Computed values

PBE+D3(BJ) predicts that AuGaH4 (Cmmm) has a density of states within about 0.2 eV of the Fermi level of 0.034 states/eV per atom.
PBEsol predicts that Mo2NbTi (P2/m) has a density of states within about 0.2 eV of the Fermi level of 1.135 states/eV per atom and a mean Fermi velocity of 3.896 10⁵ m/s.
PBE gives stannite Cu2MnSnS4 (I-42m) a density of states within about 0.2 eV of the Fermi level of 0.116 states/eV per atom, a spin polarisation near the Fermi level of 18.27 % and a largest spin moment on one atom of 4.115 μB. Measurements on Cu2MnSnS4 (I-42m) find an ordered moment of 4.28 μB (single crystal, for Mn, 2 K, single-crystal neutron diffraction).
rev-vdW-DF2 predicts that N2ScTa (P6_3/mmc) ([11-20]–[0001] shear strain: +2.25%) has a density of states within about 0.2 eV of the Fermi level of 0.016 states/eV per atom.
PBEsol predicts that a sheet of Sr2CuO2I2 (remark: doubtful) has a density of states within about 0.2 eV of the Fermi level of 0.138 states/eV per atom.
WC predicts that NbSi2Ti (P-6m2) has a density of states within about 0.2 eV of the Fermi level of 0.494 states/eV per atom and a mean Fermi velocity of 5.613 10⁵ m/s.
r2SCAN+rVV10 predicts that AsCd6Sb3 (R-3m) has a density of states within about 0.2 eV of the Fermi level of 0.281 states/eV per atom.
r2SCAN predicts that BCoFe (Ima2) (biaxial ε∥ = +1.5%, (001) plane) has a density of states within about 0.2 eV of the Fermi level of 0.498 states/eV per atom, a spin polarisation near the Fermi level of -55.22 % and a largest spin moment on one atom of 2.447 μB.
r2SCAN predicts that MoN2Ti3 (Imm2) ([010] axis strained uniaxially by +0.75%) has a density of states within about 0.2 eV of the Fermi level of 0.692 states/eV per atom.
LDA gives TiNbO4 (Cmmm) a density of states within about 0.2 eV of the Fermi level of 0.555 states/eV per atom.
optB88-vdW predicts that AlBNP (P3m1) has a density of states within about 0.2 eV of the Fermi level of 0.135 states/eV per atom.
PBEsol gives SnGe (Imm2) (+1.2% uniaxial strain along [010]) a density of states within about 0.2 eV of the Fermi level of 0.097 states/eV per atom, an energy relative to the unstrained cell of 0.883 meV/atom and a uniaxial stress, positive in tension of 0.869 GPa.
PBEsol gives AsMn2N (P-6m2) a density of states within about 0.2 eV of the Fermi level of 0.797 states/eV per atom, a mean Fermi velocity of 2.315 10⁵ m/s, a spin polarisation near the Fermi level of -5.01 % and a largest spin moment on one atom of 1.036 μB.
PBE predicts that AgMo (Cmmm) ([010]–[100] shear strain: +2.25%) has a density of states within about 0.2 eV of the Fermi level of 0.673 states/eV per atom and a mean Fermi velocity of 5.640 10⁵ m/s.
vdW-DF-cx predicts that KLaNbO6Ru (F-43m) ([111] axis strained uniaxially by +3%) has a density of states within about 0.2 eV of the Fermi level of 0.454 states/eV per atom and a largest spin moment on one atom of 0.004 μB.
RPBE predicts that Al2Ta (P6_222) has a density of states within about 0.2 eV of the Fermi level of 0.691 states/eV per atom.